DFT results

Formula, Space group, System, measured, Functional, Result
GeS2, I212121, (010) surface, -, r2SCAN+rVV10, surface energy 0.28 J/m2
trigonal Li₂Sr₂Sn₂Te₅, #164, -, -, r2SCAN+rVV10, G-modulus 23 GPa; modulus of elasticity 58 GPa
hexagonal Nd₃Y₄Pt₃, #186, -, -, r²SCAN, heat of formation -0.85 eV atom⁻¹
orthorhombic Cu₆PtO₈, #71, -, -, r²SCAN, volume 11.4 A^3/atom
monoclinic CsSc₅Hf₂S₁₂, #12, -, -, r2SCAN+rVV10, total magnetic moment per atom 0.00 μB/atom
β-carborundum, -, wavelength: 589, -, "HSE06 with independent particles, at 589 nm", sub-direct-gap refractive index at 589 nm calculated with the HSE06 hybrid functional 2.50; HSE06 birefringence at 589 nm (if below the direct band gap) 0.000
Nb2O3(SO4)2, R32, -, -, r2SCAN+rVV10, volume 12.9 A^3/atom
monoclinic calcium iridate (CaIrO₃), #14, pH: 7, -, "a Pourbaix diagram (r2SCAN, with tabulated energies of ions and oxides)", "energy above the Pourbaix hull at pH = 7 and E = 1.23 V 0.30 eV atom⁻¹; fraction of non-O, non-H atoms dissolved or released as gas at pH 7 and 1.23 V 50 %; volume of oxygen-bearing solid decomposition products relative to the original volume at 1.23 V and pH 7 0.6"
ZrAl2Si, Pmma, -, -, r²SCAN, calculated band gap 0.00 eV
cubic YGG (Y₃Ga₅O₁₂), #230, -, -, HSE06, heat of formation -2.68 eV atom⁻¹
cubic FeNiP₆, #201, -, -, r²SCAN, heat of formation -0.41 eV atom⁻¹
orthorhombic BaLuAgTe₃, #63, -, -, r2SCAN+rVV10, volumetric mass density 7.10 g/cm³; cohesive energy of the solid 4.34 eV atom⁻¹
monoclinic Zn₄In₃GaAs₄Te₄, #8, -, -, r2SCAN+rVV10, shallow-donor binding energy in the hydrogenic effective-mass approximation 5.6 meV; aB* of a hydrogen-like donor 101.9 Å; static dielectric constant for point-charge screening 12.7
cubic Zn₄Be₃Si₃O₁₂, #218, -, -, r²SCAN, volume 11.0 A^3/atom
rhombohedral Ni₅SiO₇, #160, -, -, r2SCAN+U, calculated minimum direct energy gap 2.85 eV
orthorhombic Ba₃Ge₄, #71, -, Ba3Ge4 (Cmmm): volume = 31.12 Å³/atom (diffraction), r2SCAN+rVV10, volume 30.1 A^3/atom
orthorhombic Gd₃Ir, #62, -, -, r²SCAN, largest atomic magnetic moment 7.20 μ_B; magnetic polarization J 2.39 T; magnitude of the spin polarization at the Fermi level 24 %; min(E_non-FM) − EFM 6 meV per magnetic atom
tetragonal CdZnO₂, #92, -, -, HSE06, total magnetic moment per atom 0.00 μB/atom
Sr5O4Te, I-4, -, -, r²SCAN, volume 21.9 A^3/atom
CaRhPd6, P63/mmc, -, -, r²SCAN, largest atomic magnetic moment 1.01 μ_B; magnetic polarization J 0.21 T; magnitude of the spin polarization at the Fermi level 48 %; min(E_non-FM) − EFM 42 meV per magnetic atom
monoclinic Na₂FeAlO₄(101̄) slab, #7, -, -, r2SCAN+U, surface energy 1.26 J/m2
Cu3Ir4O12, Im-3, -, -, r²SCAN, heat of formation -0.79 eV atom⁻¹
MgGa2SnN4, Pc, -, -, r²SCAN, volume 12.6 A^3/atom
orthorhombic Rb₂Cu₂ZrTe₄(010) slab, #21, -, -, r2SCAN+rVV10, surface energy 0.37 J/m2